Calculated properties

Formula; Space group; System; Theory; Remark; Result; lab value
Sc₂InGaO₆; R32; R32 chemical order, 100% hetero-pairs; SevenNet-0 (machine-learned potential); -; "Hill-averaged shear modulus GH 61.17 GPa; Young's modulus (Voigt–Reuss–Hill average) 164.0 GPa; largest normal-mode wavenumber at the simulation cell's Brillouin-zone center 640.4 cm-1; ΔE relative to the R3 configuration 22.13 meV per atom; Poisson's ratio (Voigt–Reuss–Hill average) 0.340; longitudinal wave speed cL in a polycrystal 6.975 km/s"; -
wurtzite InN; P63mc; -; GFN1-xTB (tight binding); -; "Hill-averaged shear modulus GH 28.54 GPa; Young's modulus (Voigt–Reuss–Hill average) 76.20 GPa; stiffness matrix element C11 118.8 GPa; stiffness matrix element C12 57.03 GPa; stiffness matrix element C13 52.34 GPa; stiffness matrix element C33 131.0 GPa"; "C12 104 GPa (298 K); InN (P63mc): C11 225 GPa (film, grazing-incidence inelastic x-ray scattering), C13 108 GPa (film, grazing-incidence inelastic x-ray scattering), C33 265 GPa (film, grazing-incidence inelastic x-ray scattering)"
Li2GeMoO6; R-3; -; PET-OMat-S (machine-learned potential); -; "Hill-averaged shear modulus GH 103.6 GPa; Young's modulus (Voigt–Reuss–Hill average) 252.5 GPa; stiffness matrix element C11 282.8 GPa; stiffness matrix element C12 61.84 GPa; stiffness matrix element C13 95.34 GPa; stiffness matrix element C33 275.5 GPa"; -
Y₂Pt₂AsSb; R3m; -; PBE; doubtful; "Hill-averaged shear modulus GH 36.31 GPa; Young's modulus (Voigt–Reuss–Hill average) 97.14 GPa; stiffness matrix element C11 149.4 GPa; stiffness matrix element C12 78.40 GPa; stiffness matrix element C13 70.45 GPa; stiffness matrix element C33 159.6 GPa"; -
CaLu2CrO6; R-3; -; MACE-MPA-0 (machine-learned potential); -; "Hill-averaged shear modulus GH 53.37 GPa; Young's modulus (Voigt–Reuss–Hill average) 138.7 GPa; stiffness matrix element C11 249.0 GPa; stiffness matrix element C12 105.7 GPa; stiffness matrix element C13 48.78 GPa; stiffness matrix element C33 167.8 GPa"; -
WN; P6₃/mmc; -; PET-OMat-S (machine-learned potential); -; "Hill-averaged shear modulus GH 129.1 GPa; Young's modulus (Voigt–Reuss–Hill average) 348.1 GPa; stiffness matrix element C11 557.9 GPa; stiffness matrix element C12 302.6 GPa; stiffness matrix element C13 316.0 GPa; stiffness matrix element C33 468.1 GPa"; WN (phase not stated): Young's modulus 390 GPa (single crystal)
Al₄P₃As; Amm2; -; PET-OMat-S (machine-learned potential); -; "Hill-averaged shear modulus GH 44.66 GPa; Young's modulus (Voigt–Reuss–Hill average) 112.7 GPa; Poisson's ratio (Voigt–Reuss–Hill average) 0.262; empirical Vickers hardness estimate 6.744 GPa; longitudinal wave speed cL in a polycrystal 7.213 km/s; aggregate shear-wave velocity VS 4.097 km/s"; -
cubic SrHfO₃; -; -; PBE; -; "Hill-averaged shear modulus GH 98.26 GPa; Young's modulus (Voigt–Reuss–Hill average) 245.3 GPa; stiffness matrix element C11 342.5 GPa; stiffness matrix element C12 72.10 GPa; stiffness matrix element C44 79.19 GPa"; "SrHfO3 (orthorhombic perovskite, Pnma): shear modulus 87.9 GPa (ceramic, 298 K, 91% dense, ultrasonic pulse-echo); SrHfO3 (perovskite, Pnma): Young's modulus 194 GPa"
InLiSe; P4/mmm; -; MACE-MPA-0 (machine-learned potential); -; "Hill-averaged shear modulus GH 7.08 GPa; Young's modulus (Voigt–Reuss–Hill average) 19.26 GPa; stiffness matrix element C11 36.46 GPa; stiffness matrix element C12 19.82 GPa; stiffness matrix element C13 1.52 GPa; stiffness matrix element C33 95.69 GPa"; -
Mg2CdSnO4; Pm; -; SevenNet-0+D3(BJ) (machine-learned potential); -; "Hill-averaged shear modulus GH 39.15 GPa; Young's modulus (Voigt–Reuss–Hill average) 103.5 GPa; Poisson's ratio (Voigt–Reuss–Hill average) 0.322; longitudinal wave speed cL in a polycrystal 5.155 km/s; aggregate shear-wave velocity VS 2.644 km/s; elastic Debye temperature θD 377.5 K"; -
Hf3W3Sb2; R32; -; PET-MAD-S 1.6 (machine-learned potential); -; "Hill-averaged shear modulus GH 77.34 GPa; Young's modulus (Voigt–Reuss–Hill average) 201.8 GPa; stiffness matrix element C11 276.5 GPa; stiffness matrix element C12 119.0 GPa; stiffness matrix element C13 126.4 GPa; stiffness matrix element C33 253.4 GPa"; -
In3GaSb4; P-43m; -; PBE; doubtful; "Hill-averaged shear modulus GH 14.86 GPa; Young's modulus (Voigt–Reuss–Hill average) 39.49 GPa; stiffness matrix element C11 53.63 GPa; stiffness matrix element C12 30.84 GPa; stiffness matrix element C44 17.74 GPa; Poisson's ratio (Voigt–Reuss–Hill average) 0.329"; -
Mn₄N; Pm-3m; -; SevenNet-l3i5 (machine-learned potential); -; "Hill-averaged shear modulus GH 87.64 GPa; Young's modulus (Voigt–Reuss–Hill average) 225.6 GPa; stiffness matrix element C11 402.0 GPa; stiffness matrix element C12 63.95 GPa; stiffness matrix element C44 54.62 GPa; Poisson's ratio (Voigt–Reuss–Hill average) 0.287"; -
Co₆TiSiGe₅; P6mm; -; MACE-MPA-0 (machine-learned potential); -; "Hill-averaged shear modulus GH 91.23 GPa; Young's modulus (Voigt–Reuss–Hill average) 236.0 GPa; stiffness matrix element C11 303.6 GPa; stiffness matrix element C12 127.5 GPa; stiffness matrix element C13 115.5 GPa; stiffness matrix element C33 399.6 GPa"; -
Zn2NiO3; P-3m1; on the lattice of Mn2NiO3; PET-OMat-S (machine-learned potential); -; "Hill-averaged shear modulus GH 40.95 GPa; Young's modulus (Voigt–Reuss–Hill average) 109.8 GPa; stiffness matrix element C11 204.2 GPa; stiffness matrix element C12 81.70 GPa; stiffness matrix element C13 58.98 GPa; stiffness matrix element C33 222.9 GPa"; -
TaNbN₂; Pmm2; -; PET-OMAD-S (machine-learned potential); -; "Hill-averaged shear modulus GH 197.0 GPa; Young's modulus (Voigt–Reuss–Hill average) 486.7 GPa; Poisson's ratio (Voigt–Reuss–Hill average) 0.235; longitudinal wave speed cL in a polycrystal 6.956 km/s; aggregate shear-wave velocity VS 4.092 km/s; elastic Debye temperature θD 613.7 K"; -
MoTiB2; I41md; -; SevenNet-0 (machine-learned potential); -; "Hill-averaged shear modulus GH 101.2 GPa; Young's modulus (Voigt–Reuss–Hill average) 268.3 GPa; stiffness matrix element C11 366.6 GPa; stiffness matrix element C12 195.8 GPa; stiffness matrix element C13 194.0 GPa; stiffness matrix element C33 409.9 GPa"; -
Re2MoO9; Cmmm; -; PET-OMAD-S (machine-learned potential); -; "Hill-averaged shear modulus GH 111.7 GPa; Young's modulus (Voigt–Reuss–Hill average) 277.9 GPa"; -
TiRuWN₃; Pm; -; MACE-MPA-0 (machine-learned potential); -; "Hill-averaged shear modulus GH 76.61 GPa; Young's modulus (Voigt–Reuss–Hill average) 205.3 GPa; Poisson's ratio (Voigt–Reuss–Hill average) 0.340; longitudinal wave speed cL in a polycrystal 5.552 km/s; aggregate shear-wave velocity VS 2.734 km/s; elastic Debye temperature θD 422.5 K"; -
rutile SnO₂; -; -; AM05; -; "Hill-averaged shear modulus GH 78.21 GPa; Young's modulus (Voigt–Reuss–Hill average) 204.2 GPa; stiffness matrix element C11 201.8 GPa; stiffness matrix element C12 151.9 GPa; stiffness matrix element C13 132.3 GPa"; shear modulus 101.7 GPa, Young's modulus 262 GPa (single crystal, Voigt-Reuss-Hill average of ultrasonic elastic constants), C11 261.7 GPa (cassiterite (rutile structure), 298 K), C12 177.2 GPa (cassiterite (rutile structure), 298 K), C13 155.5 GPa (single crystal)
Fe₈Co₅Ni₃; P2/m; -; MACE-MPA-0 (machine-learned potential); doubtful: it relaxed to a cell whose proportions differ from the given one's by over 8%; "Hill-averaged shear modulus GH 74.81 GPa; Young's modulus (Voigt–Reuss–Hill average) 198.4 GPa; Poisson's ratio (Voigt–Reuss–Hill average) 0.326; longitudinal wave speed cL in a polycrystal 5.966 km/s; aggregate shear-wave velocity VS 3.031 km/s; elastic Debye temperature θD 445.6 K"; -
EuZrC₄; C2/m; -; SevenNet-0 (machine-learned potential); doubtful: it relaxed to a cell whose proportions differ from the given one's by over 8%; "Hill-averaged shear modulus GH 37.24 GPa; Young's modulus (Voigt–Reuss–Hill average) 99.81 GPa; Poisson's ratio (Voigt–Reuss–Hill average) 0.340; longitudinal wave speed cL in a polycrystal 5.115 km/s; aggregate shear-wave velocity VS 2.518 km/s; elastic Debye temperature θD 351.6 K"; -
LaScTa₂O₈; P2; -; SevenNet-l3i5+D3(BJ) (machine-learned potential); -; "Hill-averaged shear modulus GH 51.08 GPa; Young's modulus (Voigt–Reuss–Hill average) 136.0 GPa; Poisson's ratio (Voigt–Reuss–Hill average) 0.332; longitudinal wave speed cL in a polycrystal 5.291 km/s; aggregate shear-wave velocity VS 2.655 km/s; elastic Debye temperature θD 378.3 K"; -
NbTaAl₄; Imma; -; MACE-MPA-0 (machine-learned potential); -; "Hill-averaged shear modulus GH 69.23 GPa; Young's modulus (Voigt–Reuss–Hill average) 180.2 GPa; Poisson's ratio (Voigt–Reuss–Hill average) 0.302; longitudinal wave speed cL in a polycrystal 6.095 km/s; aggregate shear-wave velocity VS 3.247 km/s; elastic Debye temperature θD 427.8 K"; -
CsGeBrCl₂; P4/mmm; -; PET-OMat-S (machine-learned potential); -; "Hill-averaged shear modulus GH 12.79 GPa; Young's modulus (Voigt–Reuss–Hill average) 32.77 GPa; stiffness matrix element C11 50.76 GPa; stiffness matrix element C12 16.32 GPa; stiffness matrix element C13 10.16 GPa; stiffness matrix element C33 50.30 GPa"; -
LiAg; Pm-3m; using the LiPt cell parameters; MACE-MPA-0 (machine-learned potential); -; "Hill-averaged shear modulus GH 33.97 GPa; Young's modulus (Voigt–Reuss–Hill average) 92.96 GPa; stiffness matrix element C11 144.7 GPa; stiffness matrix element C12 103.9 GPa; stiffness matrix element C44 47.86 GPa; Poisson's ratio (Voigt–Reuss–Hill average) 0.368"; -
TiCuAl₂; R3m; -; EAM (force field); -; "Hill-averaged shear modulus GH 31.09 GPa; Young's modulus (Voigt–Reuss–Hill average) 82.91 GPa; stiffness matrix element C11 137.3 GPa; stiffness matrix element C12 68.07 GPa; stiffness matrix element C13 50.70 GPa; stiffness matrix element C33 134.6 GPa"; -
SnSi₃O₈; C2; -; SevenNet-0 (machine-learned potential); -; "Hill-averaged shear modulus GH 24.53 GPa; Young's modulus (Voigt–Reuss–Hill average) 43.42 GPa"; -
diamond-cubic Ge; Fd-3m; -; PBE; -; "Hill-averaged shear modulus GH 43.37 GPa; Young's modulus (Voigt–Reuss–Hill average) 103.8 GPa; stiffness matrix element C11 101.2 GPa; stiffness matrix element C12 35.05 GPa; stiffness matrix element C44 52.02 GPa; Poisson's ratio (Voigt–Reuss–Hill average) 0.197"; shear modulus 55.7 GPa (isotropic average), Young's modulus 130.3 GPa (cubic, 298 K), C11 128.4 GPa (diamond, 298 K), C12 48.3 GPa (single crystal, 300 K), C44 67 GPa (diamond, single crystal), Poisson's ratio 0.28
TaPbS₂; P6₃/mmc; -; r2SCAN; -; "Hill-averaged shear modulus GH 29.29 GPa; Young's modulus (Voigt–Reuss–Hill average) 78.14 GPa; stiffness matrix element C11 168.6 GPa; stiffness matrix element C12 56.41 GPa; stiffness matrix element C13 19.44 GPa; stiffness matrix element C33 179.8 GPa"; -
Ga₂PAs; R3m; using the In₂PAs cell parameters; LDA; doubtful; "Hill-averaged shear modulus GH 33.88 GPa; Young's modulus (Voigt–Reuss–Hill average) 67.26 GPa; stiffness matrix element C11 68.61 GPa; stiffness matrix element C12 0.68 GPa; stiffness matrix element C13 -3.15 GPa; stiffness matrix element C33 72.92 GPa"; -
InSi₂TaO₈; I-4m2; -; MACE-MPA-0 (machine-learned potential); -; "Hill-averaged shear modulus GH 80.01 GPa; Young's modulus (Voigt–Reuss–Hill average) 213.3 GPa; stiffness matrix element C11 365.4 GPa; stiffness matrix element C12 93.96 GPa; stiffness matrix element C13 151.3 GPa; stiffness matrix element C33 406.6 GPa"; -